Computed values

We ran DFT-PBE on Ba3In2O6 [I4/mmm] (-2.4% biaxial strain in the (100) plane) and found that its volume is 17.5 Å3/atom. In experiments on unstrained Ba3In2O6 (I4/mmm), the volume is 17.33 Å³/atom (diffraction).
We ran rigid-ion Morse (force field) on GeO12SiSn2Zn4 [R3] and found that its volume is 10.0 Å3/atom.
We ran DFT-PBEsol on ZrTiPd2Si4 [Pm] and found that its volume is 15.4 Å3/atom.
We ran DFT (LDA) on IIn2P [P-6m2] (2 GPa) and found that its volume is 30.7 Å3/atom.
We ran PET-OMat-S (machine-learned potential) on BaSrZr2O6 [P4/mmm] and found that its volume is 14.9 Å3/atom.
When Cd7MgSe3Te5 [Cm] is calculated with PET-OMAD-S (machine-learned potential), the volume is 31.6 Å3/atom.
We ran DFT-PBEsol on Pb3SnTi2O9 [P4/mmm] and found that its volume is 12.5 Å3/atom.
We ran PET-OMAD-S (machine-learned potential) on N3TiVZr [P3m1] (-1.6% uniaxial strain parallel to [1-100]) and found that its volume is 9.8 Å3/atom.
When FeO6Sr2Ti [Fm-3m] (-1.5% uniaxial strain parallel to [110]) is calculated with DFT-r2SCAN, the volume is 11.3 Å3/atom.
We ran DFT-PBEsol on CuPt-ordered AsGa2Sb (-3% uniaxial strain parallel to [0001]) and found that its volume is 25.4 Å3/atom.
We ran DFT (LDA) on beta-GaS [P63/mmc] and found that its volume is 20.7 Å3/atom. When it is measured, the volume is 21.57 Å³/atom (diffraction).
We ran SevenNet-0 (machine-learned potential) on FeO6Sr2V [P4/mmm] (16 GPa) and found that its volume is 11.0 Å3/atom.